Computed values

| Crystal | Symmetry | System | Functional | Remark | Result | observed |
|---|---|---|---|---|---|---|
| perovskite NdScO₃ | - | - | LAK | - | orientation-averaged shear modulus G 87.5 GPa; E_iso 224 GPa; Poisson coefficient ν in the isotropic approximation 0.280; elastic stiffness constant C11 283 GPa; elastic stiffness constant C12 113 GPa; elastic stiffness constant C13 124 GPa | - |
| galena (PbS) | No. 225 | - | r2SCAN+D4 | - | TO phonon frequency at Γ 52.5 cm⁻¹ | zone-centre TO phonon = 65 cm⁻¹ (cubic) |
| Tl₂Hg₃S₄ | No. 15 | - | LAK | - | lattice constant a 12.153 Å; b-axis lattice constant 6.853 Å; lattice constant c 13.940 Å; lattice angle β 111.52 deg | - |
| CuFeS₂ | No. 122 | - | vdW-DF2 | - | calculated direct gap Eg^dir 0.32 eV | CuFeS2 (I-42d): smallest direct gap = 0.76 eV (film, spectroscopic ellipsometry) |
| TaCl₃ | No. 12 | - | BEEF-vdW, with its ensemble's spread | - | enthalpy of formation -1.27 eV atom⁻¹ | TaCl3 (phase not stated): formation enthalpy = -553.5 kJ/mol (298 K) |
| RbClO₃ | No. 160 | - | r2SCAN+D4 | without LO-TO splitting | highest-frequency Γ mode without LO–TO splitting 946 cm⁻¹ | - |
| Ba2V2Te2O11 | P21/m | - | optB86b-vdW | - | calculated band gap 3.19 eV | - |
| matlockite-type BaClF | No. 129 | - | RPBE | - | orientation-averaged shear modulus G 14.7 GPa; E_iso 38.4 GPa; Poisson coefficient ν in the isotropic approximation 0.307; elastic stiffness constant C11 56.2 GPa; elastic stiffness constant C12 18.2 GPa; elastic stiffness constant C13 25.9 GPa | C11 = 71.9 GPa (sound velocities), C12 = 28.2 GPa (sound velocities), C13 = 31.9 GPa (sound velocities) |
| CoTa2O6 | P42/mnm | - | r²SCAN | - | lattice constant a 4.747 Å; lattice constant c 9.118 Å | a = 4.73, c = 9.16 Å (trirutile) |
| hexagonal perovskite Ba₅Nb₄O₁₅ | - | on the r2SCAN structure | HISS | - | calculated direct gap Eg^dir 4.83 eV | smallest direct gap = 3.9 eV (powder, diffuse reflectance) |
| BaFe12O19 | P63/mmc | - | r2SCAN+rVV10 | - | lattice constant a 5.858 Å; lattice constant c 23.027 Å | a = 5.893, c = 23.194 Å (magnetoplumbite (M-type), 298 K) |
| K2FeGe3Se8 | P21 | - | GGA-PBE | - | site-resolved spin magnetic moment of Fe 3.12 μ_B | - |
| YNi₂B₂C | No. 139 | - | B3LYP | - | Debye temperature 511 K | Debye temperature = 490 K (calorimetric, specific heat) |
| K₄Nb₂S₁₁ | No. 29 | - | revTPSS | - | lattice constant a 13.358 Å; b-axis lattice constant 7.552 Å; lattice constant c 18.201 Å | a = 13.107, b = 7.471, c = 17.966 Å (293 K, diffraction, on the paper's own axes) |
| NdN | No. 225 | on the r2SCAN structure | DD-RSH-CAM | 4f levels left out | calculated band gap 0.33 eV | - |
| ThMn12-type TiBe₁₂ | - | - | HSE | - | volume per atom 8.5 Å^3/atom | - |
| BaIn₂O₄ | No. 14 | on the r2SCAN structure | HSE | - | calculated band gap 2.71 eV | band gap = 2.8 eV (monoclinic, powder, diffuse reflectance) |
| CdI2-type TiCl₂ | No. 164 | - | rev-vdW-DF2 | - | volume per atom 19.2 Å^3/atom | - |
| stibnite Sb₂S₃ | - | - | r2SCAN+rVV10 | - | longitudinal wave velocity vl 3.34 km/s; transverse sound velocity 1.92 km/s; Debye temperature 209 K | Debye temperature = 310 K (orthorhombic) |
| inverse perovskite LiBaF₃ | - | - | r²SCAN | of the electrons alone, at long wavelengths | refractive index (RI) 1.58; refractive index anisotropy (Δn) 0.000 | refractive index = 1.544 (at 632.8 nm) |
| molybdite (MoO₃) | - | - | RPBE | it relaxed far from the starting structure | lattice constant a 18.209 Å; b-axis lattice constant 3.659 Å; lattice constant c 4.037 Å | a = 13.86, b = 3.697, c = 3.962 Å (diffraction, on the paper's own axes) |
| Ni2SiO4 | Fd-3m | - | PBE+U | - | volume per atom 9.7 Å^3/atom | volume = 9.30 Å³/atom (293 K, diffraction) |
| K₂WO₄ | No. 12 | - | GGA-PBE | - | enthalpy of formation -2.22 eV atom⁻¹ | formation enthalpy = -1581 kJ/mol |
| Nd₃Ga₃Ge₂O₁₀S₃ | No. 190 | - | r2SCAN0 | 4f levels left out | calculated band gap 5.76 eV | - |